Formula; Symmetry; measured; Theory; Average volume per atom [Å³/atom]
TaW2N3; P-62c; -; SevenNet-0 (machine-learned potential); 11
HgZn₃S₄; P4̄3m; -; PET-OMat-S (machine-learned potential); 22
CoMnV₂; P4/mmm; -; DFT (PBEsol); 12
Ga₃AlP₄; P4̄3m; -; PET-OMAD-S+D3(BJ) (machine-learned potential); 20
ferroelectric TaLiO₃; R3c; volume 10.57 Å³/atom (293 K, diffraction); PET-OMat-S+D3(BJ) (machine-learned potential); 11
BiSbSn2O7; Imma; -; DFT (PBE); 14
Ta3NbO10; Pm; -; MACE-MPA-0 (machine-learned potential); 17
γ-Ge₃N₄; Fd3̄m; -; DFT-LDA; 10
Sc₄ZnMgS₈; F4̄3m; -; MACE-MPA-0 (machine-learned potential); 21
In₃AlGa₄P₈; Pm; -; MACE-MPA-0 (machine-learned potential); 23
BeSiCTe; R3m; -; PBE+D3(BJ); 16
Hg₂SSe; P3m1; -; DFT (PBEsol); 27
full-Heusler AlFeCo₂; -; -; DFT (PBEsol); 11
LaGe₂TaO₈; I4̄m2; -; DFT (PBEsol); 13
Pb₃Sn; P3m1; -; LAK; 44
RbK₂B₂Ta₃O₁₂; Amm2; -; SevenNet-l3i5+D3(BJ) (machine-learned potential); 13